Simulation summary

Task: estimate the PBEsol result for Ti₆Rh₇Al₁₆ (No. 225).
Answer: electronic density of states near the Fermi level (within about 0.4 eV) 0.557 states/eV per atom

Q: What does PBEsol give for Nb substituting for Mo (next to 4 Se and 2 Te) in a sheet of Mo2VSe5Te (1 in 6)?
A: The total magnetic moment per cell is 1.964 μ_B and the maximum local spin moment is 0.568 μ_B.

Q: What does HSE06 give for InAl₄As₃Sb₂ (No. 44)?
A: The calculated VBM–CBM gap is 1.61 eV.

Q: What does r2SCAN give for the (010) HfO₂ surface (No. 31) (thickness t = 10.2 Å)?
A: The EA is 3.92 eV.
Experimentally, HfO2 (phase not stated) has an electron affinity of 2.5 eV.

Task: estimate the HSE06 result for Fe₂₅Ir₂ (No. 160) (large pair separation) (remark: doubtful: it includes the strain energy of another functional's geometry).
Answer: pairwise interaction energy ΔE_int (positive = repulsive) 1.581 eV

Q: What does MACE-MPA-0+D3(BJ) (machine-learned potential) give for Bi₂Te₃ (No. 62)?
A: The cell volume per atom is 33.3 Å³/atom.
When Bi2Te3 (R-3m) is measured, the volume is 33.87 Å³/atom (diffraction).

Task: estimate the rSCAN result for an antimony-on-silicon substitution (Sb_Si) in BaIr₄Si₄ (No. 87) (site fraction 1/12) (remark: doubtful: it includes the strain energy of another functional's geometry).
Answer: substitution energy E_sub 2.11 eV

Q: What does HSE06 give for Cd substituting for In in Zn2In3AlO8 (R-3m) (1 in 6) (remark: doubtful: it includes the strain energy of another functional's geometry)?
A: The substitution energy E_sub is 3.58 eV.

Task: estimate the PBEsol result for a zirconium-on-titanium substitution (Zr_Ti) in K₂TiSnO₆ (No. 99) (site fraction 1/4) (remark: doubtful: the cells may be in different spin or electronic states, so their differences needn't come from the stated change).
Answer: electronic density of states near the Fermi level (within about 0.4 eV) 0.759 states/eV per atom, near-EF spin polarization 12.21 %, total magnetic moment per cell 0.504 μ_B and maximum local spin moment 0.467 μ_B

Q: What does r2SCAN+rVV10 give for a cadmium-on-gallium substitution (Cd_Ga) in Ga₂Al (No. 123) (site fraction 1/36)?
A: The electronic density of states near the Fermi level (within about 0.4 eV) is 0.357 states/eV per atom.

Q: What does r2SCAN+SOC give for Ba₂IrZn₆ (No. 164)?
A: The ΔHf is -0.17 eV atom⁻¹.

Q: What does rVV10 give for ZrSnS4 (Pmc21)?
A: The ΔHf is -1.03 eV atom⁻¹.

Task: estimate the r2SCAN result for the (110) CaY₂Cu surface (No. 123) (thickness t = 9.9 Å).
Answer: vacuum work function 2.93 eV

Q: What does rVV10 give for a two-dimensional (2D) nanosheet of HfZrS₃Se (No. 12) (thickness 1 layer)?
A: The ΔHf is -1.51 eV atom⁻¹.

Q: What does r2SCAN give for a nickel-on-iron substitution (Ni_Fe) in CoFe (No. 187) (site fraction 1/18)?
A: The a-axis length is 2.470 Å, the unit cell dimension c is 4.281 Å, the average distance from the dopant site to its 12 nearest neighbors is 2.502 Å and the volumetric strain based on volume per atom is -0.514 %.

Task: estimate the SevenNet-l3i5+D3(BJ) (machine-learned potential) result for Te2SeO7 (Pmn21) (remark: without LO-TO splitting).
Answer: ω_max(Γ) 852 cm-1